1. calcite-type InBO3 in R-3c: revTPSS volume per atom 10.7 Å^3/atom; vs experimental value: volume 10.36 Å³/atom (296 K, diffraction)